DFT results

## Mn3FeB4 (space group Pc)
PBEsol results
V/N: 8 A^3/atom

## orthorhombic TiV3O8 (titanium vanadium oxide) (space group #71)
PBEsol results
V/N: 10 A^3/atom

## rhombohedral MgNiO3 (magnesium nickel oxide) (space group #148)
MACE-MPA-0 (machine-learned potential) results
V/N: 10 A^3/atom

## Co2NiPtCu6 (space group Pm)
PBEsol results
V/N: 12 A^3/atom

## Sr2Bi2O2S3 (space group C2/m)
MACE-MPA-0 (machine-learned potential) results
V/N: 24 A^3/atom

## monoclinic Cu2CdGeSeTe3 (space group #8)
r2SCAN results
V/N: 27 A^3/atom

## monoclinic PdP2S6 (space group #5)
HSE06+D3 results
V/N: 21 A^3/atom

## orthorhombic Ba-Mg-Bi compound BaMg2Bi2 (space group #69)
r2SCAN results
V/N: 32 A^3/atom
experiment: BaMg2Bi2 (P-3m1): volume = 33.63 Å³/atom (diffraction)

## rhombohedral Ag3PO3 (space group #161)
PBEsol results
V/N: 13 A^3/atom

## VIr3 (space group Pm-3m)
PBEsol results
V/N: 14 A^3/atom
experiment: volume = 13.83 Å³/atom (diffraction)

## monoclinic Cd4HgS2TeSe2 (space group #8)
PBEsol results
V/N: 28 A^3/atom

## rhombohedral Mg3Zn3Se4O2 (space group #155)
PBEsol+D3(BJ) results
V/N: 19 A^3/atom

## Zr2O (space group P42/mnm)
MS-B86bl results
V/N: 16 A^3/atom

## monoclinic Ag2HgGeS3Te (space group #8)
PBEsol results
V/N: 24 A^3/atom

## monoclinic Be2Zn4TeSe5 (space group #8)
PBE0+SOC results
V/N: 22 A^3/atom

## tetragonal Rb2TiCl4Br2 (space group #139)
PET-OMat-S (machine-learned potential) results
V/N: 32 A^3/atom

## orthorhombic Ga2BN2P (space group #44)
PBEsol results
V/N: 12 A^3/atom

## Sc4HfTi3Ir6 (space group Cm)
PBEsol results
V/N: 18 A^3/atom

## monoclinic Zn3SSe2 (space group #9)
r2SCAN results
V/N: 22 A^3/atom

## monoclinic Ca3Y3AsP2S3 (space group #8)
PBEsol results
V/N: 23 A^3/atom

## orthorhombic Y-Ni-In compound YNiIn2 (space group #63)
HSE06 results
V/N: 21 A^3/atom
experiment: volume = 20.52 Å³/atom (diffraction)

## tetragonal Zr-Pt-Pd compound Zr6PtPd (space group #139)
PBEsol results
V/N: 20 A^3/atom

## orthorhombic Hf2TiSiGe (space group #26)
HSE06 results
V/N: 18 A^3/atom

## rhombohedral Ta-Nb compound Ta2Nb5 (space group #166)
r²SCAN+SOC results
V/N: 18 A^3/atom

## tetragonal Sr2NiPt3SiGe3 (space group #115)
HSE06 results
V/N: 19 A^3/atom

## hexagonal Zr6GaSb2 (zirconium gallium antimonide) (space group #189)
HSE06 results
V/N: 22 A^3/atom

## body-centered cubic V
r²SCAN+D3(BJ) results
V/N: 13 A^3/atom
experiment: volume = 13.94 Å³/atom (diffraction)

## tetragonal BaLaAgO4 (barium lanthanum silver oxide) (space group #107)
PBEsol results
remark: doubtful: it relaxed to a cell whose proportions differ from the given one's by over 8%
V/N: 15 A^3/atom

## KRb2Sn2Cl8 (space group P-1)
MACE-MPA-0 (machine-learned potential) results
V/N: 45 A^3/atom

## Co2Zr3Ge4 (space group C2/m)
PBEsol results
V/N: 16 A^3/atom

## triclinic AsP3 (space group #2)
vdW-DF2 results
V/N: 24 A^3/atom

## tetragonal Ca-Ag-Zn compound CaAg2Zn2 (space group #139)
r2SCAN results
V/N: 20 A^3/atom